DFT results

monoclinic BaBiO3 (space group C2/m) by r2SCAN meta-GGA → V/N 17 Å3/atom [measured: volume 16.51 Å³/atom (diffraction)]
In6AlAs6P (space group R3m) by r2SCAN meta-GGA → V/N 27 Å3/atom
TiTaNiGa5 (space group P4/mmm) by HSE12 (remark: doubtful) → V/N 15 Å3/atom
TaNb2TiCo8 (space group P3m1) by MACE-MPA-0 (machine-learned potential) → V/N 13 Å3/atom
Lu2ScAlO6 (space group C2/m) by WC → V/N 11 Å3/atom
cubic perovskite NaNbO3, pressure: 4 GPa by r2SCAN meta-GGA → V/N 12 Å3/atom [measured: NaNbO3 (Pm-3m) at ambient pressure: volume 12.24 Å³/atom (diffraction)]
Mo2NiPt (space group Pmm2), pressure: 2 GPa by HSE06 hybrid DFT → V/N 14 Å3/atom
Sc2Rh4Ag2B (space group I4/mmm) by DFT (PBEsol) → V/N 15 Å3/atom